First-principles data

V2CoNi2Si4 (space group P3m1) by OFR2 -> magnetic moment per atom 0.16 Bohr magnetons per atom
Ca2ScRuO6 (space group C2/m), on the lattice of Sr2ScRuO6 by MGGAC -> magnetic moment per atom 0.30 Bohr magnetons per atom
Ni7Co (space group R-3m), at the lattice parameters of Fe7Co by BEEF-vdW -> magnetic moment per atom 0.74 Bohr magnetons per atom
MnFe6Ga6 (space group Immm) by TM -> magnetic moment per atom 1.18 Bohr magnetons per atom
YbMn2Ga2 (space group I4/mmm) by DFT (r2SCAN) (remark: not the ground state; 4f moments left out) -> magnetic moment per atom 1.47 Bohr magnetons per atom
FeGe6Se3Te4 (space group R3m) by r2SCAN+rVV10 -> magnetic moment per atom 0.28 Bohr magnetons per atom
Ca2RhZnO6 (space group C2/m), at a pressure of 10 GPa by MGGAC -> magnetic moment per atom 0.30 Bohr magnetons per atom
PuGe (space group Pnma) by hybrid DFT (HSE06) -> magnetic moment per atom 2.91 Bohr magnetons per atom
Li3NpO4 (space group Fmmm) by N12 -> magnetic moment per atom 0.25 Bohr magnetons per atom
Fe3Co3Pd2 (space group P4mm) by DFT-PBEsol -> magnetic moment per atom 1.74 Bohr magnetons per atom
Fe4CoNi2 (space group Fmm2), +3% biaxial strain in (001), no Poisson relaxation by DFT-PBEsol -> magnetic moment per atom 1.89 Bohr magnetons per atom
NbIrCoAl (space group P4_2/mmc) by SCAN -> magnetic moment per atom 0.49 Bohr magnetons per atom
Nb3Co2Mo2 (space group R-3m) by DFT-PBEsol -> magnetic moment per atom 0.41 Bohr magnetons per atom
D022 VPt3, -3% strain along [001], no Poisson relaxation by TM -> magnetic moment per atom 0.13 Bohr magnetons per atom; vs experiment: unstrained VPt3 (I4/mmm): saturation moment per atom 0.025 μB (4.2 K, high-field magnetization to 150 kOe)
HfFe4Ag (space group F-43m) by optB88-vdW -> magnetic moment per atom 1.31 Bohr magnetons per atom
CrIrPd6 (space group P4/mmm) by DFT (r2SCAN) (remark: doubtful) -> magnetic moment per atom 0.17 Bohr magnetons per atom
MnSnSe4 (space group P2/m), AFM ↑↓↑↓ by HISS -> magnetic moment per atom 0.02 Bohr magnetons per atom
Co4Ru3Al (space group Cm) by LDA (VWN) -> magnetic moment per atom 0.53 Bohr magnetons per atom
CuNb2O6 (space group C2/m) by PBE0 (remark: not the ground state) -> magnetic moment per atom 0.11 Bohr magnetons per atom
OsHBr2Cl4 (space group C2/m), -3% biaxial strain in (100), no Poisson relaxation by rev-vdW-DF2 -> magnetic moment per atom 0.38 Bohr magnetons per atom
Co3PtAl2 (space group Cm) by TM -> magnetic moment per atom 0.49 Bohr magnetons per atom
NaLi2CrO4 (space group I-42m) by MN15-L -> magnetic moment per atom 0.12 Bohr magnetons per atom
Mn2ZnC (space group R-3m) by PBEsol+SOC -> magnetic moment per atom 1.05 Bohr magnetons per atom
Fe2Ni9Ge (space group P4/mmm) by DFT (r2SCAN) -> magnetic moment per atom 0.96 Bohr magnetons per atom
LiFeBr2I2 (space group C2), ε_biax = -1.5% in the (001) plane by PBEsol+SOC -> magnetic moment per atom 0.00 Bohr magnetons per atom
MnFe2PtPd2 (space group P2/m), on the lattice of MnFe2PtNi2 by GAM -> magnetic moment per atom 1.77 Bohr magnetons per atom
LaCoO3 (space group P4/mbm) by DFT (r2SCAN) (remark: doubtful) -> magnetic moment per atom 0.00 Bohr magnetons per atom; vs experiment: LaCoO3 (phase not stated): saturation moment per atom 0.14 μB (film, 10 K, epitaxially strained on LSAT(111))
Ge2MnSe4 (space group C2/m), 120° spiral magnetic order by rev-vdW-DF2 -> magnetic moment per atom 0.00 Bohr magnetons per atom
HfVS3Te (space group P3m1) by vdW-DF-C09 -> magnetic moment per atom 0.18 Bohr magnetons per atom
YCr2Si2 (space group I4/mmm), +2% biaxial strain in (001), no Poisson relaxation by DFT (r2SCAN) -> magnetic moment per atom 0.00 Bohr magnetons per atom
CaGd3Se4 (space group Cmmm) by DFT-PBEsol (remark: not the ground state) -> magnetic moment per atom 2.56 Bohr magnetons per atom
PtCo4Ni3 (space group Pmm2), -1% biaxial strain in the (010) plane by hybrid DFT (HSE06) (remark: doubtful: the cells may be in different spin or electronic states, so their differences needn't come from the stated change) -> magnetic moment per atom 1.32 Bohr magnetons per atom